In$_2$AlAsSb$_2$ (space group P3m1) by PET-MAD-S 1.6+D3(BJ) (machine-learned potential) => V/N 30 Å3/atom
Se3S5 (space group Cm) by PBE+D3(BJ) => V/N 21 Å3/atom
NbP (space group I4$_1$md) by SevenNet-l3i5 (machine-learned potential) => V/N 16 Å3/atom
CoPd (space group P4/mmm) by PBEsol => V/N 13 Å3/atom
LaLuO3 (space group Pnma) by PET-MAD-S 1.6+D3(BJ) (machine-learned potential) => V/N 14 Å3/atom
IrPdGe (space group P4/nmm) by PBE => V/N 16 Å3/atom
ReSSe (space group P$\bar{1}$) by PBE+D3(BJ) => V/N 19 Å3/atom
Ba2Pd4P2SbAs (space group I4mm) by PBE => V/N 23 Å3/atom
Ti$_6$V$_3$WSi$_6$ (space group P312) by optB88-vdW => V/N 15 Å3/atom
Ga$_3$PAsSb (space group P3m1) by PBEsol => V/N 24 Å3/atom
ZrHfSiO6 (space group P2) by PBEsol => V/N 21 Å3/atom
CuAl4 (space group C2/m) by MACE-MPA-0 (machine-learned potential) => V/N 15 Å3/atom
AlGa3N4 (space group P-43m) by PET-OMAD-S (machine-learned potential) => V/N 11 Å3/atom
Hf$_2$ZrS$_3$Se$_3$ (space group Cm) by PET-OMAD-S+D3(BJ) (machine-learned potential) => V/N 21 Å3/atom
LiSbSe$_2$ (space group I4$_1$/amd) by PET-OMat-S (machine-learned potential) => V/N 23 Å3/atom
AlInO$_3$ (space group R32) by SevenNet-l3i5+D3(BJ) (machine-learned potential) => V/N 11 Å3/atom
CdZnTeSe (space group R3m) by PBEsol => V/N 28 Å3/atom
Bi7As (space group R3m) by PET-MAD-S 1.6 (machine-learned potential) => V/N 35 Å3/atom
BaPbTi2O6 (space group I4mm) by SevenNet-0+D3(BJ) (machine-learned potential) => V/N 13 Å3/atom
CaTiN$_2$ (space group I$\bar{4}$2d) by PBEsol => V/N 14 Å3/atom; vs measured: CaTiN2 (Pmmn): volume = 13.41 Å³/atom (293 K, diffraction)
HfSi$_2$N$_4$ (space group I$\bar{4}$2d) by MACE-MPA-0 (machine-learned potential) => V/N 10 Å3/atom
IrRhZnGe (space group F$\bar{4}$3m) by PBE => V/N 14 Å3/atom
Cu2GaAlO4 (space group P-3m1) by PBE => V/N 11 Å3/atom
AlBNSb (space group P3m1) by PET-OMat-S (machine-learned potential) => V/N 15 Å3/atom
GaAlO3 (space group R-3) by SevenNet-l3i5 (machine-learned potential) => V/N 9 Å3/atom
1T-TaS2 (space group P-3m1) by LDA => V/N 18 Å3/atom; vs measured: TaS2 (Fmm2): volume = 35.06 Å³/atom (diffraction)
HoN (space group Fm-3m) by PET-OMat-S (machine-learned potential) (remark: not the ground state) => V/N 14 Å3/atom; vs measured: volume = 14.44 Å³/atom (diffraction)
Fe2CoNiB2 (space group Fmm2) by MACE-MPA-0 (machine-learned potential) => V/N 9 Å3/atom
SnGe$_3$S$_6$Se$_2$ (space group R$\bar{3}$m) by PET-OMAD-S (machine-learned potential) => V/N 21 Å3/atom
alpha-SnS (space group Pnma) by rev-vdW-DF2 => V/N 25 Å3/atom; vs measured: volume = 24.54 Å³/atom (diffraction)
W$_2$TaMo (space group Ama2) by PBE => V/N 17 Å3/atom
Fe4Co6MnNi5 (space group Fmmm) by PBE => V/N 11 Å3/atom